Calculated properties

Compound, Symmetry, Case, Functional, Remark, Result, observed
ZrTi2CrC4, C2/m, (001) in-plane biaxial strain of +1%, DFT (LDA), -, density of states within about 0.2 eV of the Fermi level 0.484 states/eV per atom; spin polarisation near the Fermi level 34.83 %; largest spin moment on one atom 0.958 μB, -
TaW4CN4, P-6m2, (0001) in-plane biaxial strain of +2%, DFT (PBE), "doubtful: the k-mesh, or the interpolation on it, may be too coarse", density of states within about 0.2 eV of the Fermi level 0.405 states/eV per atom, -
Ta2Cu, P4/mmm, -, revPBE, -, density of states within about 0.2 eV of the Fermi level 0.635 states/eV per atom; mean Fermi velocity 4.425 10⁵ m/s, -
NiAs-type CrSb, -, (10-10) in-plane biaxial strain of +3.6%, SCAN, -, density of states within about 0.2 eV of the Fermi level 0.464 states/eV per atom; mean Fermi velocity 4.441 10⁵ m/s; spin polarisation near the Fermi level 72.88 %; largest spin moment on one atom 3.262 μB, "unstrained CrSb (P63/mmc): ordered moment 2.48 μB (single crystal, for Cr, 1.5 K, single-crystal neutron diffraction)"
CrMn3Ge4, R3, -, DFT (r2SCAN), -, density of states within about 0.2 eV of the Fermi level 0.436 states/eV per atom; spin polarisation near the Fermi level -35.94 %; largest spin moment on one atom 2.809 μB, -
ZrWN2, P-6m2, under uniaxial strain of +2% in the [0001] direction, DFT (PBE), -, "density of states within about 0.2 eV of the Fermi level 0.159 states/eV per atom; mean Fermi velocity 2.945 10⁵ m/s; energy relative to the unstrained cell 5.041 meV/atom; uniaxial stress, positive in tension 7.737 GPa", -
EuAl2Si2, P-3m1, -, DFT (PBE), doubtful, density of states within about 0.2 eV of the Fermi level 0.618 states/eV per atom; spin polarisation near the Fermi level 74.99 %, -
NaNiO2, P21/c, (001) in-plane biaxial strain of +3%, DFT (PBEsol), doubtful, density of states within about 0.2 eV of the Fermi level 0.166 states/eV per atom; spin polarisation near the Fermi level 89.62 %, -